hybrid DFT (HSE06) gives GeSi7 (P3m1) a computed smallest direct gap of 1.779 eV.
r²SCAN+SOC predicts that BiGa2N12Sc8Y (C2/m) has a computed band gap of 0.00 eV.
DFT-PBE predicts that HfO4Sn (Cmmm) has a lowest optical phonon at the zone centre (negative if imaginary) of 113.5 cm⁻¹.
DFT-PBEsol gives CoPt6Si (P4/mmm) (under 1.5 GPa) a lattice constant a of 3.837 Å, a lattice constant c of 7.699 Å, a density of 18.42 g/cm³, a mean distance to the nearest neighbour of 2.713 Å and a mean distance from the Co site to its 12 nearest neighbours of 2.715 Å.
vdW-DF-C09 predicts that AsCa3Sb (Pm-3m) has a volume of 31.7 Å³/atom.
DFT-PBEsol gives Cl3K2Na (P-3m1) (-1.5% isotropic strain within the (0001) plane) an energy relative to the unstrained cell of 1.456 meV/atom and a mean in-plane stress, positive in tension of -0.480 GPa.
vdW-DF2 predicts that CuGeHf (I4/mmm) (remark: doubtful: it includes the strain energy of another functional's geometry) has a formation energy of -0.19 eV/atom.
MACE-MPA-0 (machine-learned potential) predicts that MgSe2Zn (P3m1) has a formation energy of -0.98 eV/atom.
DFT-PBE predicts that C2PbSi (P-4m2) has a lowest optical phonon at the zone centre (negative if imaginary) of 186.9 cm⁻¹.
SevenNet-0 (machine-learned potential) predicts that Pd2Si (Pnma) has a volume of 14.6 Å³/atom. Measurements on Pd2Si (P-62m) find a volume of 13.94 Å³/atom (diffraction).
PET-OMat-S (machine-learned potential) predicts that AgCoFe2 (Pmmm) has a lowest optical phonon at the zone centre (negative if imaginary) of 126.2 cm⁻¹.
AM05 gives Co4NbW (F-43m) (uniaxially strained by +3% along [001]) a density of states within about 0.2 eV of the Fermi level of 1.713 states/eV per atom.
SevenNet-l3i5 (machine-learned potential) predicts that paraelectric LiO3Ta (remark: without LO-TO splitting) has a highest zone-center phonon of 887 cm-1.
revTPSS gives Ag5CuSn2 (Pmm2) (-3% isotropic strain within the (100) plane) (remark: doubtful) a density of states within about 0.2 eV of the Fermi level of 0.238 states/eV per atom.
hybrid DFT (HSE06) gives BN (P-6m2) a computed band gap of 5.69 eV. When it is measured, the optical gap is 6.04 eV (deep-UV cryogenic micro-photoluminescence of the exciton).
MACE-MPA-0 (machine-learned potential) predicts that Al4HfNbC5 (R3m) has a bulk modulus of 207 GPa.
DFT (LDA) gives Nb5Ge3 (I4/mcm) (-1.5% biaxial strain in the (110) plane) a density of states within about 0.4 eV of the Fermi level of 0.447 states/eV per atom.
DFT (LDA) gives Mo3VS8 (Imm2) (+1.5% uniaxial strain along [001], other dimensions held) a density of states within about 0.4 eV of the Fermi level of 0.232 states/eV per atom, an energy relative to the unstrained cell of 2.760 meV/atom and a uniaxial stress, positive in tension of 3.484 GPa.
WC predicts that Co9FeMn2 (P4/mmm) (remark: doubtful: it includes the strain energy of another functional's geometry) has a formation energy of 0.08 eV/atom.
MACE-MPA-0 (machine-learned potential) predicts that C5Si6 (C2/m) has a shear modulus (Hill average) of 99.91 GPa and a Young's modulus (Hill average) of 242.4 GPa.
r²SCANh+D4 gives Cl4Pa (I4_1/amd) a magnetic moment of 0.20 μB/atom.
PET-OMAD-S (machine-learned potential) predicts that Sb2B3N5 (R3m) (remark: without LO-TO splitting) has a highest zone-center phonon of 1142 cm-1.
MACE-MPA-0 (machine-learned potential) predicts that Se5TaV (I4mm) has a volume of 37.4 Å³/atom.
DFT (r2SCAN) predicts that Eu3CdO4 (Pm-3m) has a density of states within about 0.2 eV of the Fermi level of 0.809 states/eV per atom, a spin polarisation near the Fermi level of 92.28 % and a largest spin moment on one atom of 6.613 μB.